First-principles data

HSE06 run on Mg5SSeTe3 (R3m), +1.2% uniaxial strain along [1-100] finished: computed min. direct gap = 2.481 eV, strain energy = 0.563 meV per atom, axial stress under uniaxial loading (tensile positive) = 0.522 GPa
N12 run on IrTa9 (C2/m), -2% uniaxial strain along [010] finished: computed energy band gap = 0.00 eV
HSE06+D3 run on AuCl3 (P21/c), -1% uniaxial strain along [100] finished: average volume per atom = 28.3 A^3/atom; vs measured: unstrained AuCl3 (P21/c): volume = 26.81 Å³/atom (diffraction)
RPA@r²SCAN run on ReLaK2N4 (I-4) finished: formation energy per atom = -0.55 eV/atom